First-principles data

Compound  Space group  Case  Theory  Remark  Result  lab value
rhombohedral Ba2Cd3Ag  No. 166  at the lattice parameters of Ba2Mg3Ag  r2SCAN  -  density of states N(E) averaged over approximately EF ± 0.2 eV 0.838 states/eV per atom; free-carrier plasma energy averaged over all directions 4.036 eV; unscreened plasma energy in the basal plane 4.201 eV; ħω_p,c 3.685 eV; bulk resistivity × MFP, directional mean 14.76 10⁻¹⁶ Ω m²; basal-plane ρλ 13.38 10⁻¹⁶ Ω m²  -
orthorhombic Cu2ZnSnSe2Te2  No. 42  -  PBEsol  -  calculated energy band gap 0.0 eV  -
tetragonal Fe2B  I4/mcm  at 4 GPa  v2-sregTM  -  net magnetization 1.4 μB per atom  Fe2B (I4/mcm) at ambient pressure: saturation moment per atom 1.27 μB (extrapolated to 0 K)
monoclinic SiTe2  No. 14  -  LDA  -  min. optical phonon freq. at Γ (imag. as negative) 39.77 1/cm  -
trigonal Lu2N  No. 164  -  r2SCAN  -  ρ(300 K) 45 μΩ-cm  -
trigonal Rh2Al2Sn  No. 164  -  HSE06  -  density of states N(E) averaged over approximately EF ± 0.2 eV 0.336 states/eV per atom; Voigt–Reuss–Hill shear modulus 66.13 GPa; E_Hill 174.4 GPa; elastic stiffness coefficient c11 262.5 GPa; elastic stiffness coefficient c12 112.3 GPa; elastic stiffness coefficient c13 107.6 GPa  -
monoclinic CaPtAs2O8  No. 12  under biaxial strain of +2% in the (001) plane, other dimensions fixed  PBE0  -  calculated energy band gap 3.9 eV  -
trigonal CsRb2I3  No. 164  -  r2SCAN  -  hole eff. mass (directional harmonic avg.) 1.264 m0  -
cubic TiCuAl6  No. 225  -  HSE06  -  formation enthalpy -0.2 eV/atom  -
trigonal ordered Sn0.125Si0.875  No. 156  uniaxial strain ε = -0.8% along [1-100]  r2SCAN  -  average lateral strain 0.187 %  -
cubic CaTiIrIn  No. 216  -  PET-OMat-S (machine-learned potential)  -  min. optical phonon freq. at Γ (imag. as negative) 117.7 1/cm  -
monoclinic V3GaO8  No. 8  -  r2SCAN  -  maximum spin magnetic moment on a single atom 0.768 μB  -
CdGaSbSe  R3m  -1% biaxial strain in the (0001) plane  MS-PBEl  -  mean atomic volume 29 Å^3/atom  -
8H-ZnS  P63mc  -  vdW-DF-C09  -  mean atomic volume 20 Å^3/atom  volume 19.71 Å³/atom (8-layer polytype, diffraction)
orthorhombic Bi2Te2Se  No. 71  -  r2SCAN  -  formation enthalpy -0.2 eV/atom  Bi2Te2Se (R-3m): formation enthalpy -112 kJ/mol
SrMn2Bi2  P-3m1  -  PBEsol  not the ground state  min. optical phonon freq. at Γ (imag. as negative) 41.38 1/cm  -
LaRu2SiGeN  I4mm  -  r2SCAN+rVV10+SOC  -  density of states N(E) averaged over approximately EF ± 0.4 eV 0.404 states/eV per atom  -
trigonal ordered Sn0.6Ge0.4Se2  No. 164  -  r2SCAN+rVV10  doubtful: it relaxed to a cell whose proportions differ from the given one's by over 8%  Voigt–Reuss–Hill shear modulus 19.51 GPa; E_Hill 49.21 GPa; elastic stiffness coefficient c11 115.1 GPa; elastic stiffness coefficient c12 34.60 GPa; elastic stiffness coefficient c13 14.29 GPa  -
orthorhombic Ga3AlNAs3  No. 38  -  PET-MAD-S 1.6 (machine-learned potential)  -  mean atomic volume 20 Å^3/atom  -
tetragonal AgGaSe2  No. 115  uniaxial strain ε = +0.8% along [110]  r2SCAN  without LO-TO splitting  ω_max(Γ) 268 1/cm  unstrained AgGaSe2 (I-42d): highest zone-centre phonon 252.1 cm⁻¹ (polarised infrared spectroscopy)
orthorhombic LaYCo  No. 71  -  r2SCAN  -  longest Co bond length in the first coordination shell 2.826 Å  -
orthorhombic Ca4Bi6O13  No. 38  -  MACE-MPA-0+D3(BJ) (machine-learned potential)  -  formation enthalpy -2.1 eV/atom  -
tetragonal ZnInGaTe4  No. 82  -  r2SCAN  doubtful  mean electronic dielectric constant ε∞ 8.876; mean long-wavelength refractive index 2.979  -
trigonal KLiPdCl6  No. 149  -  mBEEF  -  formation enthalpy -1.3 eV/atom  -
monoclinic Ag3As11  No. 8  biaxially strained by -2% in the (001) plane  r2SCAN  -  mean atomic volume 24 Å^3/atom  -
triclinic LiC2HO2  No. 2  -  LMBJ  -  calculated energy band gap 4.3 eV  -
tetragonal MoCu3  No. 123  at the lattice parameters of TaCu3  HSE06  -  calculated energy band gap 0.0 eV  -
monoclinic Ba2CaTaS6  No. 12  -  OFR2  -  formation enthalpy -1.7 eV/atom  -
orthorhombic ordered Cd0.25Zn0.75Se  No. 38  -  r2SCAN  -  D_calc 5.097 g/cm^3; mean NN distance 2.467 Å; a-axis length 4.098 Å; cell length b 9.824 Å; unit-cell edge length c 10.11 Å; average distance from the Se site to its 4 nearest neighbors 2.511 Å  -
monoclinic La4PAsSb2  No. 10  -  PBEsol  without LO-TO splitting  ω_max(Γ) 207 1/cm  -
Ge6SiC  R3m  +1% uniaxial strain along [0001]  HSE06  -  density of states N(E) averaged over approximately EF ± 0.2 eV 0.056 states/eV per atom; E_strained − E_unstrained 1.181 meV atom⁻¹; tension-positive uniaxial stress 1.912 GPa  -
tetragonal TiCoNiAl3  No. 139  -  LDA  -  density of states N(E) averaged over approximately EF ± 0.4 eV 0.704 states/eV per atom; maximum spin magnetic moment on a single atom 0.000 μB; spin polarisation of the electronic states near the Fermi level -4.00 %  -